DFT results

Crystal, Symmetry, System, Method, Remark, Result, expt.
Na2SrPbCl6, R3, +1.12% shear strain between [11-20] and [1-100], DD-RSH-CAM+SOC, -, calculated band gap 6.35 eV, -
ScSb2Se2S2Br, No. 12, "under uniaxial strain of +2% in the [010] direction, other dimensions fixed", r2SCAN+D3(BJ), -, lowest optical phonon at the zone centre (negative if imaginary) 40.47 cm⁻¹, -
Al3Au4Zn, No. 123, -, r²SCAN, -, volume 16.0 Å³ per atom, -
Mg3VO4, No. 13, "biaxially strained by -3.6% in the (100) plane, cell otherwise fixed", HSE, without LO-TO splitting, top optical phonon 651 cm⁻¹, -
pyrite-type SnO2, No. 205, +1% [111] uniaxial strain, HSE, without LO-TO splitting, top optical phonon 666 cm⁻¹, "unstrained SnO2 (rutile, P42/mnm): highest zone-centre phonon 782 cm⁻¹ (single crystal, B2g, Raman active)"
ordered Ga0.4Al0.6N, No. 139, pressure: 2 GPa, GGA-PBEsol, -, calculated smallest direct gap 2.859 eV, "Ga0.4Al0.6N (alloy, P63mc): band gap 5.0 eV (film, 10 K, band-edge photoluminescence peak)"
VWS4, No. 38, same cell size and shape as NbWS4, PBEsol+DMFT, -, largest lasting moment of a d shell in the paramagnet 0.535 μB; largest instantaneous moment of a d shell 1.827 μB; mass enhancement of the quasiparticles 1.544, -
MoVS2Se2, No. 156, pressure: 2 GPa, HSE12s, -, net moment 0.17 μB per atom, -
PbCdSnS3, No. 156, -, HSE03, -, calculated band gap 0.72 eV, -
InGa5BN7, R3m, -, PET-OMAD-S (machine-learned potential), -, lowest optical phonon at the zone centre (negative if imaginary) 51.99 cm⁻¹, -
Ba2Sc2O5, No. 123, -, GGA-PBEsol, -, energy of formation -3.21 eV per atom, -
CdAl2, No. 225, -, HSE, without LO-TO splitting, top optical phonon 209 cm⁻¹, -